formula & symmetry & system & functional & remark & result & observed \\
\hline
rhombohedral La₂GaInO₆ & R3̄, no. 148 & - & MACE-MPA-0 (machine-learned potential) & - & lowest zone-centre optic mode frequency (negative when imaginary) 48.40 cm^-1 & - \\
tetragonal W₂CuAl₅ & P4/mmm, no. 123 & - & GGA-PBEsol & doubtful: it includes the strain energy of another functional's geometry & ΔH_f -0.1 eV atom⁻¹ & - \\
trigonal TaMoS₃Se & P3m1, no. 156 & +1% biaxial strain in the (0001) plane & LDA & - & DOS near E_F (about ±0.2 eV) 0.426 states/eV per atom & - \\
rhombohedral ordered Sn₀.₂Si₀.₈C & R3m, no. 160 & - & LAK & - & electron effective mass m* 0.40 mₑ & - \\
FePtGeSi & P21 & - & GGA-PBE & doubtful & ΔH_f -0.2 eV atom⁻¹ & - \\
monoclinic ordered GeS₀.₂₅Se₁.₇₅ & C2, no. 5 & +0.5% biaxial strain in the (010) plane & HSE06@PBE & - & theoretical band-gap energy 2.6 eV & - \\
rhombohedral ordered Si₀.₅Sn₀.₅ & R3̄m, no. 166 & - & GGA-PBEsol & - & DOS near E_F (about ±0.2 eV) 0.243 states/eV per atom & - \\
hexagonal YMn₃V₃Ge₆ & P6mm, no. 183 & - & GGA-PBEsol & - & atomic volume 14 Å³ per atom & - \\
hexagonal NbMoN₂ & P6̄m2, no. 187 & - & MACE-MPA-0 (machine-learned potential) & - & VRH shear modulus G 139.1 GPa; Young's modulus (Voigt–Reuss–Hill average) 367.1 GPa; C11 504.0 GPa; C12 255.1 GPa; C13 249.2 GPa; C33 539.2 GPa & - \\
monoclinic B₆N₅P & Cm, no. 8 & -0.8% biaxial strain in the (001) plane & rev-vdW-DF2 & - & theoretical band-gap energy 0.0 eV & - \\
tetragonal La₂RuAlO₆ & P4/mmm, no. 123 & - & SevenNet-0 (machine-learned potential) & - & C44 43.13 GPa; Poisson's ratio (Hill) 0.366; polycrystalline longitudinal sound velocity 6.177 km/s; polycrystalline shear wave velocity 2.841 km/s; θ_D from elastic constants 417.5 K & - \\
triclinic HfTiZr₂O₈ & P1̄, no. 2 & +3% biaxial strain in the (001) plane, other dimensions held & r²SCAN & - & strain energy per atom 29.60 meV/atom; average in-plane normal stress (+ tensile, − compressive) 12.52 GPa & - \\
trigonal VTa₂NbN₄ & P3m1, no. 156 & at 6 GPa & r²SCAN & - & atomic volume 12 Å³ per atom & - \\
Tl2BrI & P4/mmm & - & GGA-PBEsol & - & theoretical band-gap energy 1.5 eV & - \\
cubic Sr₂ZnMoO₆ & Fm3̄m, no. 225 & at 2 GPa & MACE-MPA-0 (machine-learned potential) & - & atomic volume 13 Å³ per atom & Sr2ZnMoO6 (I4/m) at ambient pressure: volume 12.46 Å³/atom (diffraction) \\
tetragonal ZnSnO₂ & P4mm, no. 99 & - & r²SCAN+D3(BJ) & doubtful & hole eff. mass (directional harmonic avg.) 0.875 mₑ & - \\
orthorhombic HfSnO₄ & Cmmm, no. 65 & +3% shear strain between [010] and [001] & GGA-PBE & - & lowest zone-centre optic mode frequency (negative when imaginary) 115.3 cm^-1 & - \\
monoclinic ordered Sn₀.₇₅Si₀.₂₅O₂ & P2/m, no. 10 & - & rigid-ion Morse (force field) & - & atomic volume 11 Å³ per atom & - \\
Si6C5Ge & P3m1 & - & r²SCAN+rVV10 & - & DOS near E_F (about ±0.4 eV) 0.128 states/eV per atom & - \\
tetragonal ordered Sn₀.₅Ge₀.₅ & I4̄m2, no. 119 & +3.6% uniaxial strain along [110] & GGA-PBE & - & atomic volume 24 Å³ per atom & - \\
orthorhombic ordered Sn₀.₅Ge₀.₅O₂ & Pmn2₁, no. 31 & +1% uniaxial strain along [100] & GGA-PBE & - & electron effective mass m* 0.17 mₑ & - \\
trigonal ordered Ga₀.₅Al₀.₅P & P3m1, no. 156 & on the lattice of GaAlAs2 & GGA-PBEsol & - & lowest zone-centre optic mode frequency (negative when imaginary) 72.84 cm^-1 & - \\
α-caustic soda & - & started as Cmcm & PBEsol+D3 & doubtful: it relaxed to a cell whose proportions differ from the given one's by over 8% & ΔH_f -1.5 eV atom⁻¹ & formation enthalpy -1.471 eV/atom (powder, 298.15 K, solution calorimetry in water) \\
tetragonal Sr₂HfTiO₆ & P4/mmm, no. 123 & +2% uniaxial strain along [100] & LDA & - & hole eff. mass (directional harmonic avg.) 1.260 mₑ & - \\